Task: estimate the DFT-r2SCAN result for bismuth oxyselenide in I4/mmm, tetragonal.
Answer: volume 18.7 Å³ per atom
Experiment gives it a volume of 18.49 Å³/atom (diffraction).

Task: estimate the PET-OMat-S (machine-learned potential) result for Ti2Nb2VFe in C2/m.
Answer: volume 16.2 Å³ per atom

Task: estimate the PET-OMAD-S (machine-learned potential) result for MgCuIn in F-43m.
Answer: volume 19.8 Å³ per atom

Q: What does DFT (LDA) give for Ag₂LaAs₂ in P3̄m1, trigonal?
A: The volume is 21.8 Å³ per atom.

Task: estimate the LAK result for AuSbSe₂ in R3̄m, rhombohedral.
Answer: volume 25.1 Å³ per atom

Q: What does vdW-DF3-opt1 give for CsIF₂ in P6₃/mmc, hexagonal?
A: The volume is 31.3 Å³ per atom.

Task: estimate the DFT-HSE06 result for HfNi₆Ge in P6̄m2, hexagonal.
Answer: volume 11.8 Å³ per atom

Task: estimate the DFT-r2SCAN result for NaLiAu2Pb2Te4 in P2.
Answer: volume 31.0 Å³ per atom

Task: estimate the DFT-PBEsol result for Cd₂OTe in Pnma, orthorhombic.
Answer: volume 22.2 Å³ per atom

Task: estimate the MS0 result for LuCoSi in P4/nmm, tetragonal.
Answer: volume 16.0 Å³ per atom

Q: What does MACE-MPA-0 (machine-learned potential) give for SnGe₆C in P3m1, trigonal (+1.5% uniaxial deformation along [0001])?
A: The volume is 22.1 Å³ per atom.

Q: What does BLYP+D3 give for Mg3CaO4 in Pmmm?
A: The volume is 10.7 Å³ per atom.

Task: estimate the DFT-PBEsol result for CaRhO6Cl in P312.
Answer: volume 11.6 Å³ per atom

Q: What does PET-OMat-S (machine-learned potential) give for Sn₃Si₂ in R3̄m, rhombohedral?
A: The volume is 29.6 Å³ per atom.

Task: estimate the HISS result for Li₂CdSn in F4̄3m, cubic.
Answer: volume 19.3 Å³ per atom

Task: estimate the DFT-PBEsol result for Sc₂BiAsO₆ in R3m, rhombohedral.
Answer: volume 14.5 Å³ per atom